Formula & Symmetry & Case & Functional & Remark & Highest-frequency Γ mode without LO–TO splitting [cm⁻¹] & measured \\
\hline
yttrium copper telluride Y2CuTe & R3m & - & PET-OMat-S (machine-learned potential) & without LO-TO splitting & 170 & - \\
AlSiS & R-3m & - & r2SCAN+D3(BJ) & without LO-TO splitting & 531 & - \\
SnZr3STe7 & P3m1 & -3.6% biaxial strain in the (0001) plane & rVV10 & without LO-TO splitting & 273 & - \\
silver lead bromide Ag2PbBr4 & C2/m & (010) in-plane biaxial strain of +1.5% & DFT-r2SCAN & doubtful: it relaxed to a cell whose proportions differ from the given one's by over 8%; without LO-TO splitting & 152 & - \\
vanadium(V) fluoride & Cc & pressure: 1 GPa & HSE06+D3(BJ) & without LO-TO splitting & 875 & - \\
GaBP2 & P3m1 & (0001) in-plane biaxial strain of -1.5% & PET-OMAD-S+D3(BJ) (machine-learned potential) & without LO-TO splitting & 738 & - \\
CdHg2Zn3S6 & Pmm2 & - & DFT-PBEsol & without LO-TO splitting & 310 & - \\
wurtzite ZnTe & P63mc & +3% biaxial strain in the (11-20) plane & DFT-PBEsol & without LO-TO splitting & 173 & unstrained ZnTe (zinc blende, F-43m): highest zone-centre phonon 177 cm⁻¹ (single crystal, 300 K, off-resonance Raman) \\
Rh-In-Sn compound Rh2In2Sn & P-3m1 & (0001) plane strained biaxially by +3%, remaining dimensions unchanged & HSEsol & without LO-TO splitting & 190 & - \\
potassium thorium copper sulfide K2ThCu2S4 & C2/m & pressure: 4.5 GPa & HISS & without LO-TO splitting & 338 & - \\
Ru-Pt compound RuPt & P4/mmm & lattice parameters set to FePt values & MACE-MPA-0 (machine-learned potential) & without LO-TO splitting & 203 & - \\
MgCrCl6 & R-3 & - & DFT-HSE06 & without LO-TO splitting & 321 & - \\
Mo2Si3C5 & R3m & -0.5% axial strain in the [0001] direction & SevenNet-l3i5 (machine-learned potential) & without LO-TO splitting & 910 & - \\
Ag-Mg-Bi compound AgMgBi & F-43m & pressure: 3 GPa & DFT-r2SCAN & without LO-TO splitting & 172 & - \\
ordered In0.5Ga0.25Al0.25As & P3m1 & - & DFT-r2SCAN & without LO-TO splitting & 357 & - \\
YLaTe2N6 & Amm2 & - & PET-OMAD-S (machine-learned potential) & without LO-TO splitting & 741 & - \\
molybdenum diphosphide & Fd-3m & - & PET-MAD-S 1.6 (machine-learned potential) & without LO-TO splitting & 515 & - \\
mercury lead tin telluride HgPb2Sn2Te5 & Imm2 & - & SevenNet-l3i5 (machine-learned potential) & without LO-TO splitting & 115 & - \\
Ti-Bi compound Ti2Bi & I4/mmm & (100) in-plane biaxial strain of +3% & DFT (LDA) & without LO-TO splitting & 293 & - \\
MgCdHg2Se4 & Pm & on the lattice of MgCdHg2S4 & DFT-HSE06 & without LO-TO splitting & 337 & - \\
Cr-Fe-Pd compound CrFe2Pd2 & I4/mmm & pressure: 4.5 GPa & DFT-PBEsol & doubtful; without LO-TO splitting & 259 & - \\
Ba2Zn2SiGe & P-6m2 & on the lattice of Ba2Zn2SiSn & MACE-MPA-0 (machine-learned potential) & without LO-TO splitting & 184 & - \\
potassium silver bromide K3AgBr2 & I4/mmm & - & DFT-r2SCAN & without LO-TO splitting & 120 & - \\
WOF3 & Cmcm & - & rVV10 & without LO-TO splitting & 812 & - \\
SnNa2TeO6 & R3 & - & DFT-PBEsol & without LO-TO splitting & 651 & - \\
ordered Na0.5Rb0.5BiSe2 & C2 & - & SevenNet-0 (machine-learned potential) & without LO-TO splitting & 164 & - \\
lutetium tantalum oxide Lu3TaO7 & C2221 & lattice parameters set to La3TaO7 values & SevenNet-l3i5 (machine-learned potential) & without LO-TO splitting & 778 & - \\
L12 Ir3Nb & - & (001) in-plane biaxial strain of +1.5% & DFT-r2SCAN & without LO-TO splitting & 164 & - \\
rock-salt HfN & Fm-3m & +5.4% shear strain between [001] and [110] & PET-OMAD-S (machine-learned potential) & without LO-TO splitting & 514 & - \\
vanadium oxide V2O & P-3m1 & - & PET-MAD-S 1.6 (machine-learned potential) & without LO-TO splitting & 547 & - \\
CaZrCo2 & P4/mmm & on the lattice of CaZrIr2 & DFT-PBEsol & without LO-TO splitting & 209 & - \\
vanadium(IV) telluride & P-6m2 & (0001) plane strained biaxially by +2%, remaining dimensions unchanged & r2SCAN+rVV10 & without LO-TO splitting & 286 & - \\